First-principles data

Compound & Space group & Case & measured & Theory & Remark & Result \\
\hline
CaAgVO4 & Cmcm & - & - & PBE+U & - & largest spin moment on one atom 0.000 μB \\
MnCuV2O7 & C2 & - & - & DFT (PBE) & - & largest spin moment on one atom 3.100 μB \\
K2Co3PdO6 & C2/m & - & - & r2SCAN meta-GGA & - & largest spin moment on one atom 2.580 μB \\
Mn4CrGaO7 & P6_3/mmc & - & - & r2SCAN meta-GGA & - & largest spin moment on one atom 4.440 μB \\
GeCrTe3 & - & sheet, +3.2% biaxial strain in its plane & - & HSE06 hybrid DFT & - & largest spin moment on one atom 3.424 μB \\
Sc3Co2Ga2P4 & P-3m1 & - & - & DFT (PBE) & - & largest spin moment on one atom 0.000 μB \\
CrP3O9 & Cc & - & - & r2SCAN meta-GGA & - & largest spin moment on one atom 2.850 μB \\
VSnS4 & P3m1 & biaxial ε_∥ = -0.75%, (0001) plane & - & DFT-LDA & - & largest spin moment on one atom 1.246 μB \\
Sr3NiV2O9 & P-3m1 & - & - & r2SCAN meta-GGA & - & largest spin moment on one atom 1.660 μB \\
RbK2Mn2F7 & I4/mmm & biaxial ε_∥ = +1%, (001) plane & - & vdW-DF & not the ground state & largest spin moment on one atom 4.639 μB \\
Li2MgMn3O8 & R-3m & - & Li2MgMn3O8 (cation-ordered cubic spinel, P4332): ordered moment 3 μB (powder, for Mn, 1.8 K, SQUID magnetisation isotherm up to 7 T) & HSE06 hybrid DFT & - & largest spin moment on one atom 2.691 μB \\
CsMoF3 & Pm-3m & on the lattice of CsMnF3 & - & DFT (PBE) & - & largest spin moment on one atom 1.354 μB \\
ilmenite-type MnSnO3 & R-3 & shear strain of +0.75% between the [11-20] and [0001] directions & - & r2SCAN meta-GGA & not the ground state & largest spin moment on one atom 4.529 μB \\
pyrochlore Y2Mn2O7 & - & biaxial ε_∥ = +1%, (110) plane & - & DFT (PBEsol) & - & largest spin moment on one atom 2.791 μB; energy relative to the unstrained cell 2.445 meV/atom; mean in-plane stress, positive in tension 3.875 GPa \\
CdMnCl4 & - & 2D sheet, biaxially strained in plane by +2.4% & - & r2SCAN meta-GGA & - & largest spin moment on one atom 4.533 μB \\
AgCrSSe & R3m & - & - & mBJ & - & largest spin moment on one atom 2.838 μB \\